crystal  space group  system  method  remark  theoretical band-gap energy [eV]  expt.
La2ZnVO6  R-3  -  PBEsol  -  0.00  -
monoclinic Cd8Mg2S6Te3Se  Pm  -  HSE06  -  1.31  -
orthorhombic ZnAl2Ga2RuSc3  Amm2  -  LDA  -  0.00  -
tetragonal Sn3GeSi2  I-4m2  -  PBEsol  doubtful: it relaxed to a cell whose proportions differ from the given one's by over 8%  0.14  -
monoclinic ZrHfS2Se2  C2/m  -  HSE03  -  1.17  -
tetragonal ordered PdGe0.5Si0.5 (110)  P4mm  d_slab = 4.8 Å  PBEsol  -  0.00  -
cubic AgIrZrSc (110)  F-43m  d_slab = 9.3 Å  optB88-vdW  -  0.00  -
monoclinic SnTiZr2Te8  P2/m  nanosheet, 2-layer  HSE06+D3(BJ)  -  0.00  -
Hf3S4Te2  C2/m  -  rev-vdW-DF2  -  0.00  -
ScNbFeSiGe  Cm  -  r2SCAN+rVV10  -  0.00  -
tetragonal ZrBaN2 (100)  P4/nmm  d_slab = 6.2 Å  HSE12s  -  1.78  bulk ZrBaN2 (P4/nmm): band gap = 1.97 eV (polycrystal, optical absorption edge)
monoclinic SrPO3F (001)  P21/c  d_slab = 3.4 Å  HSE06  -  6.18  -
AgCu3Al3  R3m  (11-20) surface, 6.9 Å film  HSE06  -  0.00  -
cubic FeVTa2 (110)  Fm-3m  d_slab = 4.3 Å  MS0  -  0.00  -
hexagonal In3IrCa3Ge2 (10-10)  P-62m  d_slab = 19.0 Å  SCAN+rVV10  -  0.00  -
monoclinic SnCsF2Br (010)  Cm  d_slab = 7.1 Å  HSE12s  -  4.07  -